[PBE] GaAlO3 in R3c: calculated band-gap energy = 4.26 eV; vs observed: GaAlO3 (alloy, R-3c): band gap = 6.45 eV (film, XPS energy-loss onset)
[HSE06] GaAlPBi in Pmm2: calculated band-gap energy = 0.37 eV
[HSE06@PBE] ZrHf2S6 in P-3m1: calculated band-gap energy = 1.89 eV
[WC] NiCu3 in I4/mmm, -2% uniaxial strain along [100]: calculated band-gap energy = 0.00 eV; vs observed: unstrained Cu0.75Ni0.25 (alloy, Fm-3m): band gap = 0 eV (metallic, no gap)
[HSE06@PBE] LuYO3 in R-3c: calculated band-gap energy = 5.46 eV
[LDA] TiCrC2 in R-3m, +1.5% biaxial strain in the (0001) plane, other dimensions held: calculated band-gap energy = 0.00 eV
[LDA] SnHfSe3Te in P3m1: calculated band-gap energy = 0.00 eV
[HSE06] MoS3 (molybdenum(VI) sulfide), two-dimensional structure: calculated band-gap energy = 1.05 eV
[r2SCAN] AlBP2 in P3m1: calculated band-gap energy = 0.80 eV
[r2SCAN] Sr2RuNbO6 in P4/mmm: calculated band-gap energy = 0.00 eV
[HSE06@PBE] ordered W0.5Mo0.5S2 in P-6m2: calculated band-gap energy = 1.40 eV; vs observed: W0.5Mo0.5S2 (alloy, P63/mmc): band gap = 1.4 eV (photoluminescence at ambient conditions)
[HSE03] Ti3AlN in Pm-3m, +1.5% biaxial strain in the (001) plane: calculated band-gap energy = 0.00 eV
[MS2] InS (indium(II) sulfide) in P63/mmc: calculated band-gap energy = 1.15 eV; vs observed: InS (Pnnm): band gap = 1.9 eV (single crystal, 300 K, optical measurements)
[PBE+D3(BJ)] ordered In0.5Ga0.5Se in P-6m2: calculated band-gap energy = 0.47 eV
[PBE+D3(BJ)] TaSnTiS6 in P3m1, +1% biaxial strain in the (0001) plane: calculated band-gap energy = 0.00 eV
[PBE0] ordered Hf0.5Ti0.5O2 in P-421m: calculated band-gap energy = 4.59 eV; vs observed: Hf0.5Ti0.5O2 (orthorhombic, Pbcn): optical gap = 3.42 eV (film, annealed, indirect allowed transition, XPS Hf:Ti 0.38:0.62, optical absorption)